Calculated properties

With r2SCAN+rVV10, we obtain for RbV2Se4 in #58 a magnetic moment of 0.0 μB per atom.
Calculations on Mg3Mn2V2O8 in #12 with r2SCAN+rVV10 yield a largest atomic moment of 4.11 μB, a magnetisation of 0.00 T and a lead of parallel spins over the best other order of -96 meV per magnetic atom.
Calculations on Nowotny–Juza LiCdP with DFT (r2SCAN) yield a bulk modulus of 59 GPa.
With DFT (PBE), we obtain for YBiBr6 in #146 a calculated least direct gap of 3.72 eV.
With r2SCAN+D4, we obtain for LaTeI in #62 a calculated least direct gap of 1.86 eV.
With DFT (PBE), we obtain for AgO in Pm-3n a volume of 14 Å³ per atom. In experiments on AgO (C2/c), the volume is 13.33 Å³/atom (diffraction).
With DFT (r2SCAN), we obtain for NaCo2O4 in #59 a density of 4.61 g/cm³, an energy above competing phases of 14 meV/atom, a cohesive energy of 4.56 eV/atom and a states at Fermi level of 0.27 per eV per atom.
Calculations on K2HgBr4 in #227 with DFT (r2SCAN) yield a Debye mean of the sound speeds of 1.17 km/s, a highest sound speed in any direction of 2.47 km/s, a lowest sound speed in any direction of 1.01 km/s, an acoustic impedance of a polycrystal of 9.2 MRayl and a least lattice thermal conductivity at 300 K by Cahill's model of 0.22 W/(m K).
With r2SCAN+U, we obtain for Cs6V2Cl7F5 in #123 (remark: the magnetic order is undecided) a magnetic moment of 0.0 μB per atom.
With r2SCAN+rVV10, we obtain for NaTcAs in P4/nmm a density of 5.74 g/cm³, an energy above competing phases of 37 meV/atom, a cohesive energy of 3.96 eV/atom and a states at Fermi level of 0.36 per eV per atom.
With r2SCAN+rVV10, we obtain for Sr2PI in #166 a density of 4.05 g/cm³, an energy above competing phases of -75 meV/atom and a cohesive energy of 3.90 eV/atom.
With a learned potential, harmonic, on a structure that the potential relaxed and DFT didn't, we obtain for Na7Sb6S13 in R-3 a lowest optical phonon at Γ (negative if imaginary) by a learned potential of 48 cm⁻¹, a highest phonon at Γ without the LO shift by a learned potential of 290 cm⁻¹, a lowest phonon among the waves that double the cell (negative if imaginary) by a learned potential of -47 cm⁻¹, a most imaginary phonon (negative, or 0 if there is none) by a learned potential of -47 cm⁻¹ and a top of the phonon spectrum by a learned potential of 299 cm⁻¹.
Calculations on NaTlW2O8 in I-4 with hybrid DFT (HSE06) yield a calculated band gap of 2.4 eV.
With DFT (r2SCAN), we obtain for As8P8Te4 in P21/c a mass that the first step takes up as O2 of 23.6 %.
Calculations on Gd5Mn2O12 in #12 with DFT (PBE) yield a volume of 13 Å³ per atom.
Calculations on YbAg in #63 with DFT (r2SCAN) yield a magnetic moment of 0.0 μB per atom.
With r2SCAN+rVV10, we obtain for NaOH in #14 a density of 2.32 g/cm³, an energy above competing phases of -145 meV/atom and a cohesive energy of 3.58 eV/atom. Experimentally, NaOH (Cmcm) has a density of 2.03 g/cm³ and a cohesive energy of 999.75 kJ/mol, or 3.4539 eV per atom (298 K).
With DFT (r2SCAN), we obtain for CsLu3F10 in P-6m2 a magnetic moment of 0.0 μB per atom.
With DFT (r2SCAN), we obtain for VOF in #92 a calculated least direct gap of 0.52 eV.
With DFT (r2SCAN), we obtain for SrZnIn in P63/mmc a formation energy of -0.4 eV per atom.
With DFT (PBE), we obtain for NdRe2B2 in #70 a shear modulus of 58 GPa and a Young's modulus of 158 GPa.
With DFT (r2SCAN), we obtain for SrLaFe2O6 in #5 a magnetic moment of 0.0 μB per atom.
Calculations on MnVO4 in Imma with r2SCAN+U yield a density of 4.46 g/cm³ and an energy above competing phases of 5 meV/atom.
With DFT (r2SCAN), we obtain for ThCo3Cu2 in #191 (remark: the magnetic order is undecided) a magnetic moment of 0.6 μB per atom.
Calculations on FeF3 in #155 with PBE+U yield a magnetic moment of 0.2 μB per atom.
With DFT (r2SCAN), we obtain for rhombohedral Pb2ScTaO6 a magnetic moment of 0.0 μB per atom.
Calculations on (C2H6SBr)2(TeBr6) in P-1 with r2SCAN+D4 yield a magnetic moment of 0.0 μB per atom.
With DFT (PBE), we obtain for LiCr2F6 in #146 a formation energy of -2.6 eV per atom.
With DFT (r2SCAN), we obtain for Sr2ErRuO6 in P21/c a formation energy of -2.8 eV per atom.
With r2SCANh, we obtain for aragonite-type EuCO3 a band gap by r2SCANh of 1.63 eV and an excess of the least direct gap over the band gap by r2SCANh of 0.00 eV.
Calculations on WCo3B2 in #191 with DFT (PBE) yield a formation energy of -0.2 eV per atom.
Calculations on La2AuP2O in #12 with r2SCAN+rVV10 yield a density of 7.32 g/cm³, an energy above competing phases of -63 meV/atom, a cohesive energy of 5.67 eV/atom and a states at Fermi level of 0.03 per eV per atom.